DFT results

We ran HSE06 on NaAcS2 [I41/amd] and found that its calculated energy band gap is 3.7 eV.

When Be4BaO5 [C2, monoclinic] is calculated with r2SCANh, the calculated energy band gap is 5.7 eV.

When BPO4 [P6_1, hexagonal] is calculated with evGW0, the calculated energy band gap is 11.0 eV.

When Y8As3I8 [R-3m, rhombohedral] is calculated with r2SCAN+rVV10, the calculated energy band gap is 0.0 eV.

We ran HSE06 on HgCsSbS3 [Cmc2_1, orthorhombic] and found that its calculated energy band gap is 2.1 eV.

We ran HSE06 on rhombohedral LaAlO3 [R-3c] and found that its calculated energy band gap is 5.5 eV. Experimentally, LaAlO3 (R-3c) has a band gap of 5.6 eV (single crystal, optical measurement).

We ran r²SCAN on CaEu2H4Br2 [I4/mmm] and found that its calculated energy band gap is 0.1 eV.

We ran r2SCANh on cubic TiCaO3 and found that its calculated energy band gap is 3.2 eV. Experiment gives TiCaO3 (perovskite, Pnma) a band gap of 3.5 eV (approximate).

When Hg3S2F2 [I213] is calculated with DD-r2SCANH with spin-orbit coupling, the calculated energy band gap is 3.7 eV.

We ran r²SCAN on HgLuF3 [Pm-3m, cubic] and found that its calculated energy band gap is 3.5 eV.

We ran r²SCAN on CsYF4 [Cmcm] and found that its calculated energy band gap is 7.1 eV.

We ran r2SCAN+rVV10 on K2SbAs3Te2 [P2_1/m, monoclinic] and found that its calculated energy band gap is 1.2 eV.

When As2Cl2F6 [P2_1/m, monoclinic] is calculated with r2SCAN+D4, the calculated energy band gap is 4.1 eV.

We ran r²SCAN on Al5CoSc [I4/mmm, tetragonal] and found that its calculated energy band gap is 0.0 eV.

We ran r2SCAN+U on CsSrCo4O7 [R3] and found that its calculated energy band gap is 1.4 eV.

When Cs3Sb7 [Cm, monoclinic] is calculated with HSEsol, the calculated energy band gap is 1.7 eV.

When InTaI6 [P-31c] is calculated with r2SCAN+rVV10, the calculated energy band gap is 0.0 eV.

We ran HSE06 on LuLiO2 [I4_1/amd, tetragonal] and found that its calculated energy band gap is 6.0 eV.

When TaHfN3 [Pnma, orthorhombic] is calculated with HSE06, the calculated energy band gap is 2.2 eV.

When LaTeCl [P4/nmm] is calculated with DD-r2SCANH with spin-orbit coupling, the calculated energy band gap is 1.3 eV.

When Zn2CuCa2P3 [P6_3/mmc, hexagonal] is calculated with DD-RSH-CAM with spin-orbit coupling, the calculated energy band gap is 0.9 eV.

We ran HSE06 on RuBaKH7 [P-42_1m, tetragonal] and found that its calculated energy band gap is 3.8 eV.

We ran HSE06 on TaCuCs2Se4 [C2, monoclinic] and found that its calculated energy band gap is 2.8 eV.

We ran HSE06 on CaGe2 [P-3m1, trigonal] and found that its calculated energy band gap is 0.0 eV.